r2SCAN+rVV10 gives In2K6NHS5 (P1, no. 1) a modulus of elasticity in shear of 10 GPa and a Young's modulus (Y) of 25 GPa.

HSE06, on the structure from r2SCAN+U predicts that CaNdNiTaO6 (P21) has an ε_inf of 4.26.

r2SCAN gives Mn3FeCo4 intermetallic (R-3m, no. 166) a √⟨v_F²⟩ of 2.58 10⁵ m/s, an a-axis plasma frequency of 3.14 eV, a b-axis plasma frequency of 3.14 eV and an intraband plasma frequency for c-axis polarisation of 3.10 eV.

HSE06 predicts that Y10O21 (P-1, no. 2) has a calculated smallest direct band-gap energy E_g,dir of 5.45 eV.

r2SCAN gives the (0001) surface of cesium lanthanum protactinium oxide CsLa2PaO6 (P-3m1, no. 164) an E_vac − E_VBM (semilocal DFT) of 2.38 eV and a χ (semilocal DFT) of -1.20 eV.

HSE06 gives strontium cyanate (R3c, no. 161) an atomic volume of 12.5 Å³/atom. Experimentally, it has a volume of 12.28 Å³/atom (diffraction).

HSE06 gives In2CdGeP4 (Pmn2_1, no. 31) an atomic volume of 24.1 Å³/atom.

HSE06 predicts that KBa5B3O9Te (I4/mcm, no. 140) has a calculated E_g of 2.26 eV.

the study of doping limits (r2SCAN+rVV10, against HSE06's band edges) gives RuMg4Br4Cl6 (C2/m, no. 12) a p-type dopability limit above the valence band edge of -0.96 eV and an n-type doping limit (E_CBM − E_F) of 2.67 eV.

r2SCAN+rVV10 gives the thallium titanium oxide Tl4TiO4 (I-4, no. 82) a ΔE_f of -1.55 eV atom⁻¹.

PBEsol predicts that the (021) surface of titanium niobium nitride Ti2NbN4 (Cmmm, no. 65) has a work function Φ of 5.37 eV.

r2SCAN gives Nb9O21(AsO4) (I-4) a net magnetization of 0.00 μ_B/atom.

r2SCAN gives the (40-1) surface of nickel niobium oxide NiNbO4 (C2/m, no. 12) a surface energy σ of 0.68 J/m².

r2SCAN predicts that LiAsTeO6 (P-31c) (face: (0 0 1)) has an A({0001})/A_total from the Wulff construction of 54 %.

r2SCAN predicts that Ca2TiSiO6 (P21/c) has a ΔE_f of -3.29 eV atom⁻¹.

r2SCAN+rVV10 gives Os4PoTe7 (R3) a net magnetization of 0.00 μ_B/atom.

r2SCAN+rVV10 gives NaBH4 (P42/nmc) a bulk modulus K of 24 GPa. When it is measured, the bulk modulus is 22.2 GPa (tetragonal).

r2SCAN+rVV10 gives the (11-1) surface of lead telluride Pb2Te3 (C2/c, no. 15) an ionization potential of 4.47 eV.

r2SCAN, with faces that a learned potential relaxed and DFT didn't gives Zn2Rh3O8 (R-3m) an energy of formation of a 5 nm nanocrystal based on surface slabs optimised with an ML potential instead of DFT of -0.963 eV atom⁻¹.

r2SCAN gives MS2-lithium monoboride (P6_3/mmc, no. 194) an atomic volume of 11.4 Å³/atom.

r2SCAN+rVV10 predicts that the (010) surface of silver aluminum sulfide Ag3Al5S9 (Cc, no. 9) has a surface energy σ of 0.32 J/m².

PBEsol predicts that TaWAu (P4/nmm) has a bulk modulus K of 251 GPa.

r2SCAN+D4 predicts that Bi3MoO6Cl3 (C2/m) has a net magnetization of 0.00 μ_B/atom.

r2SCAN gives RbHf12B27 (P6/mmm) a surface energy for the energetically favored orientation and termination of 0.20 J/m² and a Φ (lowest-energy face, lowest-energy termination) of 2.33 eV.

r2SCAN+U, at the ground state's structure gives Mg2LaPN4 (P3_121, no. 152) an estimated energy of the trivalent cerium 5d state below the bottom of the conduction band of 0.27 eV.

r2SCAN+rVV10 predicts that the (110) surface of Y3InS (Pnma) has a surface energy σ of 1.23 J/m².

PBEsol gives the thorium zirconium titanium nitride Th3ZrTiN5 (Cm, no. 8) a net magnetization of 0.00 μ_B/atom.

r2SCAN gives La4NiAl intermetallic (F-43m, no. 216) an atomic volume of 28.6 Å³/atom.

HSE06 predicts that V2O5·3H2O (C2, no. 5) has a calculated E_g of 3.33 eV.

r2SCAN gives MgScZr3N5 (Cmmm) a net magnetization of 0.00 μ_B/atom.

derived from HSE06, and from the study of doping limits (r2SCAN+rVV10, against HSE06's band edges) predicts that the cesium terbium sulfide CsTb5S8 (C2/m, no. 12) has a separation of the n-type and p-type Fermi-level pinning energies of 3.04 eV.

the study of adsorption in HSE06 (starting from r2SCAN's structures) gives the (102) surface of NiCuZn2 intermetallic (P4/mmm, no. 123) an E_ad of H using HSE06 of -0.56 eV, a CH3 adsorption energy (HSE06) of 1.05 eV and a difference in adsorption energy (H minus CH3) at the HSE06 level of -1.60 eV.